compound; space group; method; remark; computed band gap [eV]; experiment
molybdenum germanide MoGe2; Pnma, No. 62; vdW-DF-cx; -; 0.00; MoGe2 (phase not stated): band gap 0 eV (metallic, no gap)
ordered CdSiAs1.5P0.5; C2, No. 5; HSE06; -; 1.73; -
BiNd3O4Cl4; Pmm2, No. 25; HSE06; 4f levels left out; 4.97; -
NaBeSb; P63/mmc; HSE06; -; 1.45; -
Ga4SnSb2Te; I-42m; HSE06; -; 0.66; -
mercury tin sulfide HgSnS3; P21/m, No. 11; HSE06; -; 1.23; -
wurtzite GaSb; P63mc; HSEsol; -; 0.69; GaSb (P63mc): band gap 0.84 eV (nanostructure, monochromated valence EELS onset)
ordered GaSe0.5S0.5; P-3m1, No. 164; DD-r2SCANH with spin-orbit coupling; -; 2.53; -
RaAl4O7; Pnma; HSE06; -; 5.80; -
spinel Sc2MgS4; -; TASK; -; 2.69; band gap 3.0 eV (powder, 300 K, optical)
indium aluminum phosphide InAl2P3; Cmc21, No. 36; HSE06; -; 2.54; -
AgCePO; R-3m, No. 166; HSE06; -; 1.06; -
GaAgGeS4; I-4, No. 82; HSE06; -; 3.07; GaAgGeS4 (Fdd2): band gap 2.83 eV
IO3; P-1, No. 2; r2SCAN+D4; -; 2.52; -
Li2Er2B2SeO10; P21/c; r²SCAN; 4f levels left out; 3.22; -
copper tantalum oxide CuTaO3; C2/m, No. 12; HSE06; -; 2.88; CuTaO3 (R-3c): band gap 2.23 eV (powder, diffuse reflectance)
zinc beryllium selenide Zn3BeSe4; P-43m, No. 215; evGW0; -; 3.55; -
Dy2Sn2O7; Fd-3m; HSE06; 4f levels left out; 4.60; -
Zr3Co3Sb3H2; P-62m; r²SCAN; -; 0.00; -
Zr4MoN4; I4/m; r²SCAN; -; 0.00; -
ScAsS; P4/nmm; HSE06; -; 0.00; -
Zr2NiAl3 intermetallic; R-3m, No. 166; r²SCAN; -; 0.00; -
cooperite (PtS); -; HSE06; -; 1.66; band gap 0.64 eV (thermal gap)
Ca3GeO5; P63mc, No. 186; HSE06; -; 3.77; -